{"formula": "HfTaGaC", "sg": "P-3m1, No. 164", "xc": "PET-MAD-S 1.6 (machine-learned potential)", "formation energy [eV per atom]": -0.73}
{"formula": "TiCoCuIr", "sg": "F-43m, No. 216", "xc": "PET-OMat-S (machine-learned potential)", "volume [Å³ per atom]": 13.3}
{"formula": "alpha-elemental boron", "case": "+0.8% isotropic strain within the (11-20) plane", "measured": "unstrained B (β-rhombohedral, R-3m): electron mass 4.5 m_e", "xc": "GLLB-SC", "mean electron effective mass [electron masses]": 0.60}
{"formula": "BaSrTiSe4", "sg": "P21/m", "xc": "r2SCAN", "lattice constant a [Å]": 7.129, "lattice constant b [Å]": 7.070, "lattice constant c [Å]": 8.972, "density [g/cm³]": 4.550, "mean distance to the nearest neighbour [Å]": 2.614, "β of the conventional cell [°]": 108.2}
{"formula": "ordered Al0.5Ga0.5N", "sg": "R-3m, No. 166", "xc": "r2SCAN", "energy relative to the P-3m1 order [meV/atom]": 6.593}
{"formula": "MnNi2As", "sg": "P4/mmm, No. 123", "case": "-0.8% isotropic strain within the (001) plane", "xc": "PBEsol", "lattice constant a [Å]": 3.542, "lattice constant c [Å]": 3.665, "density [g/cm³]": 8.927, "mean distance to the nearest neighbour [Å]": 2.505, "shortest distance from Ni to its first shell of neighbours [Å]": 2.505, "longest distance from Ni to its first shell of neighbours [Å]": 2.549}
{"formula": "X2-yttrium oxyorthosilicate", "sg": "C2/c, No. 15", "case": "+1% isotropic strain within the (010) plane", "measured": "unstrained Y2SiO5 (C2/c): optical gap 6.69 eV (8 K)", "xc": "HSE06", "computed band gap [eV]": 6.46}
{"formula": "Ta3WAs4", "sg": "Cc, No. 9", "xc": "BLYP", "density of states within about 0.4 eV of the Fermi level [states/eV per atom]": 0.414}
{"formula": "CoPd4In3", "sg": "P2/m, No. 10", "case": "+0.8% isotropic strain within the (001) plane", "xc": "r2SCAN", "density of states within about 0.4 eV of the Fermi level [states/eV per atom]": 0.383, "largest spin moment on one atom [μB]": 1.954, "energy relative to the unstrained cell [meV/atom]": 1.029, "mean in-plane stress, positive in tension [GPa]": 1.251}
{"formula": "Nb6NiPt", "sg": "Pm-3, No. 200", "xc": "SevenNet-l3i5 (machine-learned potential)", "remark": "without LO-TO splitting", "highest zone-center phonon frequency [cm⁻¹]": 248}
{"formula": "LiVSe2", "sg": "R3m, No. 160", "case": "under biaxial strain of +1.5% in the (0001) plane, other dimensions fixed", "xc": "HSE06", "mean electron effective mass [electron masses]": 0.57}
{"formula": "CaOF", "sg": "C2/m", "xc": "LDA", "remark": "doubtful", "hole mass (harmonic mean over directions) [m_e]": 8.030}
{"formula": "BaMg2Si2O7", "sg": "C2/c, No. 15", "case": "+1% axial strain in the [100] direction", "measured": "unstrained BaMg2Si2O7 (C2/c): volume 13.19 Å³/atom (diffraction)", "xc": "r2SCAN+D3(BJ)-ATM+SOC", "volume [Å³ per atom]": 13.1}
{"formula": "lead zinc tungstate", "sg": "I4/m, No. 87", "case": "at 12 GPa", "xc": "DD-RSH-CAM", "computed smallest direct gap [eV]": 3.854}
{"formula": "Zr3Co4Si4", "sg": "Immm, No. 71", "xc": "PET-MAD-S 1.6 (machine-learned potential)", "volume [Å³ per atom]": 14.0}
{"formula": "orthorhombic dichromium boride", "measured": "Cr2B (I4/mcm): volume 9.67 Å³/atom (diffraction)", "xc": "PET-MAD-S 1.6 (machine-learned potential)", "volume [Å³ per atom]": 9.2}
{"formula": "Ba6InAu", "sg": "I4/mmm, No. 139", "xc": "HSE06", "formation energy [eV per atom]": -0.28}
{"formula": "KBe3MnF9", "sg": "P-6c2, No. 188", "xc": "r2SCAN", "net magnetic moment [μB per atom]": 0.36}
{"formula": "silicon(IV) selenide", "sg": "Ibam, No. 72", "measured": "SiSe2 (phase not stated): band gap 2.4 eV", "xc": "HSE06+D3", "computed band gap [eV]": 2.94}
{"formula": "Hf3ZrCN2", "sg": "R3m, No. 160", "xc": "PBEsol", "formation energy [eV per atom]": -1.41}
{"formula": "Hg2Be5S7", "sg": "I-4m2", "xc": "PBEsol", "density [g/cm³]": 4.718, "mean distance to the nearest neighbour [Å]": 2.200, "lattice constant a [Å]": 3.552, "lattice constant c [Å]": 37.42, "mean distance from the Be site to its 4 nearest neighbours [Å]": 2.123}
{"formula": "Ir3RuTe8", "sg": "R-3, No. 148", "xc": "MS0", "remark": "doubtful: it includes the strain energy of another functional's geometry", "formation energy [eV per atom]": -0.30}
{"formula": "C8H12S4", "sg": "P-1, No. 2", "xc": "HSE06+D3", "lattice constant a [Å]": 6.636, "lattice constant b [Å]": 6.786, "lattice constant c [Å]": 6.956, "density [g/cm³]": 1.429, "mean distance to the nearest neighbour [Å]": 1.248, "shortest distance from C to its first shell of neighbours [Å]": 1.089}
{"formula": "W2P3", "sg": "C2/m, No. 12", "xc": "PBEsol", "density of states within about 0.2 eV of the Fermi level [states/eV per atom]": 0.330}
{"formula": "PbZn5S6", "sg": "P3m1, No. 156", "xc": "PBEsol", "mean electron effective mass [electron masses]": 0.85}
{"formula": "Cr5Co", "sg": "Cmmm, No. 65", "xc": "MEAM (force field)", "bulk modulus [GPa]": 188}
{"formula": "MgMn4S4Te", "sg": "I-4m2, No. 119", "xc": "MACE-MPA-0 (machine-learned potential)", "bulk modulus [GPa]": 43}
{"formula": "Ca2VO4", "sg": "Pbam, No. 55", "case": "alternating spin-up and spin-down (010) planes", "xc": "LDA+U", "remark": "doubtful: it includes the strain energy of another functional's geometry", "energy relative to the ferromagnetic start [meV per V atom]": 0.28}
{"formula": "Mg2MoInO6", "sg": "R3, No. 146", "case": "+1% isotropic strain within the (0001) plane", "xc": "LDA", "largest spin moment on one atom [μB]": 0.689}
{"formula": "InFeGaF6", "sg": "C2, No. 5", "xc": "HSE06", "remark": "doubtful: the k-points may have missed a band edge, or a crossing of bands", "computed band gap [eV]": 3.74}
{"formula": "Mg2Ga2O5", "sg": "P63/mmc", "xc": "r2SCAN", "median energy of the optical transitions [eV]": 10.10}
{"formula": "CuBiTe3", "sg": "Cmc21, No. 36", "xc": "r2SCAN", "hole mass (harmonic mean over directions) [m_e]": 0.388}